Computed values

| formula | symmetry | case | theory | remark | result | measured |
|---|---|---|---|---|---|---|
| Ir$_{3}$CuAl$_{4}$ | I4/mmm | I4/mmm order with 42% unlike pairs | r²SCAN | - | cell volume per atom 13.3 Å³/atom | - |
| KNiCl$_{3}$ | Pm-3m | on the lattice of KHgCl3 | HSE06 | - | calculated band gap E$_{g}$ 2.75 eV | - |
| IrTl$_{2}$SbO$_{8}$ | Cmmm | - | PBEsol | - | net magnetization 0.10 Bohr magnetons per atom | - |
| chalcopyrite CuInTe$_{2}$ | - | -1.5% uniaxial strain along [001] | HSE06 | - | calculated band gap E$_{g}$ 1.03 eV | unstrained CuInTe2 (I-42d): band gap 1.06 eV |
| BaLuP$_{2}$O$_{8}$ | P-3m1 | at 8 GPa | r²SCAN | - | cell volume per atom 14.3 Å³/atom | - |
| NiInGaTe4 | I-4 | - | MACE-MPA-0 (machine-learned potential) | - | enthalpy of formation -0.27 eV per atom | - |
| C$_{9}$H$_{7}$As$_{3}$ | P-1 | - | HSE06+D3(BJ) | - | calculated min. direct gap 1.397 eV; hole eff. mass (directional harmonic avg.) 2.046 mₑ | - |
| Li$_{3}$AgLu$_{4}$Se$_{8}$ | P-3m1 | - | PET-OMat-S (machine-learned potential) | - | softest optical mode frequency at q = 0 (negative if unstable) 36.53 cm⁻¹ | - |
| Al$_{4}$Ti$_{3}$O$_{12}$ | R-3 | - | r²SCAN | - | cell volume per atom 9.3 Å³/atom | - |
| U$_{2}$Ni$_{3}$Al | P6$_{3}$/mmc | - | PBEsol | - | net magnetization 0.34 Bohr magnetons per atom | - |
| TaNb$_{2}$Mo$_{3}$ | I4/mmm | - | LDA | - | density of states within about 0.4 eV of the Fermi energy 0.706 states/eV per atom | - |
| ordered Zr$_{0.5}$Ti$_{0.5}$GeSe | P4mm | - | HSE12 | - | calculated band gap E$_{g}$ 0.00 eV | - |
| La4InSbSe2 | P2/m | - | SevenNet-l3i5 (machine-learned potential) | - | softest optical mode frequency at q = 0 (negative if unstable) 50.59 cm⁻¹ | - |
| Al$_{2}$B$_{2}$P$_{3}$Sb | P3m1 | on the lattice of Al2B2P3As | OFR2 | - | calculated band gap E$_{g}$ 0.00 eV | - |
| NbCo$_{2}$ | P6$_{3}$/mmc | - | WC | - | net magnetization 0.22 Bohr magnetons per atom | - |
| Y$_{3}$PSb$_{2}$ | P-3m1 | - | HSE06 | - | enthalpy of formation -1.52 eV per atom | - |
| ordered Si$_{0.5}$Ge$_{0.5}$O$_{2}$ | I-4 | - | RPA@r2SCAN | - | enthalpy of formation -2.42 eV per atom | - |
| ZrHfMoN$_{3}$ | I4mm | - | MACE-MPA-0 (machine-learned potential) | - | Hill shear modulus 108.2 GPa; E$_{VRH}$ 288.6 GPa; C11 453.3 GPa; C12 249.4 GPa; C13 190.5 GPa; C33 439.8 GPa | - |
| RuCo$_{2}$NiAl$_{2}$ | P3m1 | at 5 GPa | r²SCAN | - | relative volume variation -2.371 % | - |
| ZrMnPt$_{2}$ | Pmmm | +1% biaxial strain in the (001) plane, other dimensions held | PET-OMat-S (machine-learned potential) | not the ground state | strain-induced change in total energy 2.594 meV atom⁻¹; average in-plane stress (tensile positive) 2.589 GPa | - |
| Ta2IrAl5 | C2/m | - | PBEsol | - | softest optical mode frequency at q = 0 (negative if unstable) -28.62 cm⁻¹ | - |
| Ba2CaSeO6 | Fm-3m | - | r²SCAN | - | calculated band gap E$_{g}$ 3.00 eV | - |
| IrIn2 | Fddd | - | vdW-DF3-opt1 | - | density of states within about 0.4 eV of the Fermi energy 0.536 states/eV per atom | - |
| ordered Sn$_{0.5}$Ge$_{0.25}$Si$_{0.25}$O$_{2}$ | I-4 | - | SevenNet-0 (machine-learned potential) | without LO-TO splitting | highest Γ-point phonon frequency 810 cm⁻¹ | - |
| ordered MgS$_{0.5}$Se$_{0.25}$Te$_{0.25}$ | P3m1 | +2% biaxial strain in the (0001) plane, other dimensions held | PBEsol | - | strain-induced change in total energy 6.753 meV atom⁻¹; average in-plane stress (tensile positive) 2.033 GPa | - |
| KPH | P1 | - | PBEsol | - | cell volume per atom 23.9 Å³/atom | - |
| Nb3Sb | Pm-3n | -1% uniaxial strain along [001] | PBEsol | - | cell volume per atom 17.8 Å³/atom | unstrained Nb3Sb (Pm-3n): volume 18.19 Å³/atom (diffraction) |
| ordered Mg$_{0.5}$Cd$_{0.5}$S$_{0.5}$Se$_{0.5}$ | R3m | - | r²SCAN | - | calculated min. direct gap 1.757 eV | - |
| Pb6H18F2N2Pd | C2/m | - | r2SCAN+rVV10 | - | calculated band gap E$_{g}$ 1.45 eV | - |
| AgCN | R3m | -0.5% biaxial strain in the (11-20) plane | HSE06+D3 | - | calculated band gap E$_{g}$ 4.64 eV | - |
| ZrAu$_{3}$ | Pmmn | -1.5% biaxial strain in the (010) plane | PBEsol | - | cell volume per atom 17.6 Å³/atom | - |
| tetragonal SnO | - | -1.2% uniaxial strain along [110] | r2SCAN+D3(BJ) | - | cell volume per atom 17.1 Å³/atom | unstrained SnO (P4/nmm): volume 17.46 Å³/atom (diffraction) |